Simulation summary

At the r²SCAN level, Cs3As5O9 [P31m] shows an enthalpy of formation of -1.5 eV atom⁻¹.

At the r²SCAN+rVV10 level, K₂In₇Bi [P4mm] shows a density of 5.83 g cm⁻³, a formation energy with respect to competing phases of 14 meV atom⁻¹, a cohesive energy (E_coh) of 2.52 eV atom⁻¹ and a N(E_F) of 0.36 per eV per atom.

At the r²SCAN level, La₅Al₉ [R3̄m] (remark: the magnetic order is undecided) shows a highest magnetic moment on any atom of 0.16 Bohr magnetons, a magnetization of 0.02 T and an abs(P(E_F)) of 14 %.

At the r²SCAN level, Ti₂Cu₃ [P4/nmm] shows a total magnetic moment per atom of 0.0 Bohr magnetons per atom.

At the the study of a defect (r²SCAN, against HSE06's band edges) level, iron replacing aluminum (FeAl) in BaAlBO₄ [Cm] shows an energy of formation of the defect with the Fermi energy at the gap centre, in the growth limit that favours it of 0.56 eV.

According to r²SCAN, Reuss's bound at 300 K, Zn₃V₂O₈ (zinc orthovanadate) [Cmce] has a Reuss bulk modulus K_R at 300 K (r2SCAN) of 123.3 GPa. Experiment gives it a bulk modulus of 115 GPa (powder, high-pressure XRD to 15 GPa).

According to r²SCAN, Pd₂AgAl [I4/mmm] has an enthalpy of formation of -0.5 eV atom⁻¹.

According to r²SCAN+rVV10, CuCd₁₆Zn₁₆Te₃₂ [I4̄m2] (nonmagnetic calculation) has a density of 5.76 g cm⁻³, a cohesive energy (E_coh) of 2.51 eV atom⁻¹ and a N(E_F) of 0.131 per eV per atom.